Computed values

## monoclinic As4 Pd1 S2 Se6 Tl2 in No. 12
r2SCAN+rVV10 results
average volume per atom: 26.5 Å³ per atom

## beta-Ta3Ge
r2SCAN meta-GGA results
average volume per atom: 17.2 Å³ per atom

## monoclinic As2 Cs5 P1 Sn1 in No. 14
r2SCAN+rVV10 results
average volume per atom: 38.5 Å³ per atom

## monoclinic Cd1 Ni4 O16 Pd2 Pt2 Zn3 in No. 5
r2SCAN+U results
average volume per atom: 11.2 Å³ per atom

## hexagonal K1 S8 V6 in No. 174
r2SCAN meta-GGA results
average volume per atom: 17.6 Å³ per atom

## tetragonal Ca1 La1 Ru1 in No. 123
r2SCAN meta-GGA results
average volume per atom: 29.8 Å³ per atom

## trigonal Ag2 Ir1 O4 Sc1 in No. 162
HSE06 hybrid DFT results
average volume per atom: 13.3 Å³ per atom

## Ga5Al3As8 in P-4
HSEsol results
average volume per atom: 22.4 Å³ per atom

## MnTe2O5 in Pbcn
r2SCAN+U results
average volume per atom: 15.5 Å³ per atom
experimental value: volume 15.40 Å³/atom (diffraction)

## orthorhombic Ni5 Te4 in No. 25
r2SCAN meta-GGA results
average volume per atom: 19.1 Å³ per atom

## tetragonal Bi4 S5 in No. 87
r2SCAN+rVV10 results
average volume per atom: 27.1 Å³ per atom

## ScTaCN in P4/nmm
r2SCAN meta-GGA results
average volume per atom: 11.2 Å³ per atom